Formula & Symmetry & System & experiment & Method & Remark & Result \\
\hline
monoclinic HgMg2Se3 & #9 & (010)-oriented surface & - & r2SCAN+rVV10 & - & valence band maximum below the vacuum level 6.32 eV \\
orthorhombic SnAl4O7 & #31 & Fe interstitial (Fe(i)) & - & the study of a defect (r2SCAN, against HSE06's band edges) & - & energy of formation of the defect with the Fermi energy at the gap centre, in the growth limit that favours it 1.37 eV; interstitial formation energy at mid-gap (elemental reference) 1.28 eV \\
cubic PtV7 & #229 & - & - & r²SCAN & - & E_form of the lowest-energy stoichiometric antisite pair -0.17 eV \\
tetragonal InKTe2 & #140 & - & - & r2SCAN+rVV10 & - & Young's modulus (Y) 34 GPa \\
monoclinic GaZnAgTe3 & #8 & (010)-oriented surface & - & r2SCAN+rVV10 & - & valence band maximum below the vacuum level 5.32 eV \\
NaZr4S8 & R-3m & neutral S vacancy, S-rich & - & r²SCAN & - & E_f 3.52 eV \\
orthorhombic Li2Ge2O5 & #37 & - & - & r²SCAN & - & density 3.52 g/cm³; E_compound − E_competing phases 26 meV atom⁻¹; cohesive energy (E_coh) 4.79 eV atom⁻¹ \\
monoclinic GaCd2CuSe2S2 & #8 & - & - & r2SCAN+rVV10 & - & ΔE_f -0.59 eV atom⁻¹ \\
CaPdHg5 & P4/mmm & (101) surface & - & r²SCAN & - & WF 3.36 eV \\
high-temperature WLa2O6 & - & - & - & r²SCAN & - & density 6.82 g/cm³; E_compound − E_competing phases 7 meV atom⁻¹; cohesive energy (E_coh) 6.92 eV atom⁻¹ \\
rhombohedral SbN9 & #148 & (2-1-13)-oriented surface & - & r2SCAN+rVV10 & - & surface energy σ 0.23 J/m2 \\
tetragonal Mg4BaSi2 & #136 & - & - & r²SCAN & - & density 2.90 g/cm³; E_compound − E_competing phases 54 meV atom⁻¹; cohesive energy (E_coh) 2.85 eV atom⁻¹; DOS at E_F 0.35 per eV per atom \\
omega-WB2 & - & - & - & r²SCAN & - & γ (most stable face and termination, B-rich limit) 2.42 J/m2; WF of the most easily formed facet in its most stable termination at the boron-rich chemical potential limit 4.70 eV \\
Lu2MgSe4 & Pnma & - & - & r²SCAN & - & ΔE_f -1.85 eV atom⁻¹ \\
tetragonal Ba7Sb3O2 & #139 & - & - & r²SCAN & - & compression modulus 38 GPa \\
hexagonal ordered Cd0.2Zn0.8S & #186 & - & Cd0.2Zn0.8S (alloy, F-43m): band gap = 3.25 eV (film, 190 nm, optical absorption) & DD-r2SCANH with spin-orbit coupling & - & theoretical VBM–CBM gap 3.30 eV \\
tetragonal Ga5RhDy & #123 & (112)-oriented surface & - & r²SCAN & on (112), O next to Dy, H to Dy and Ga & dissociation barrier of adsorbed H2O (r2SCAN) 0.78 eV; transition-state energy E_TS for dissociative adsorption of H2O (r²SCAN) -0.095 eV \\
tetragonal Rh2Si & #140 & (112)-oriented surface & - & r²SCAN & - & WF 4.97 eV \\
cubic SnGaNb6 & #200 & (100)-oriented surface & - & r²SCAN & - & non-dissociative H2O adsorption energy with the r2SCAN functional -0.87 eV \\
Mn3Co4Ga & I4/mmm & (100) surface, slab: large & - & r²SCAN & - & E_ads of H2O (r2SCAN) -0.43 eV; E_ads of NH3 (r2SCAN) -0.80 eV; E_ads(H2O) − E_ads(NH3) (r2SCAN) 0.371 eV \\
orthorhombic ZrPbO3 & #55 & Mg interstitial (Mg(i)) & - & the study of a defect (r2SCAN, against HSE06's band edges) & - & energy of formation of the defect with the Fermi energy at the gap centre, in the growth limit that favours it 1.84 eV; interstitial formation energy at mid-gap (elemental reference) -1.61 eV \\
trigonal FeBi2O6 & #150 & - & - & r2SCAN+U+rVV10 & - & density 8.22 g/cm³; E_compound − E_competing phases 45 meV atom⁻¹; DOS at E_F 0.19 per eV per atom \\
cubic Y27SbN26 & #225 & - & - & HSE06 & - & ΔE_f -1.69 eV atom⁻¹ \\
orthorhombic ZnEr2S4 & #62 & substitutional Ca impurity at the Er site (Ca(Er)) & - & the study of a defect (r2SCAN, against HSE06's band edges) & - & energy of formation of the defect with the Fermi energy at the gap centre, in the growth limit that favours it 0.00 eV; formation energy of the defect on its preferred site (Fermi level at midgap, most favourable chemical potentials) 0.00 eV \\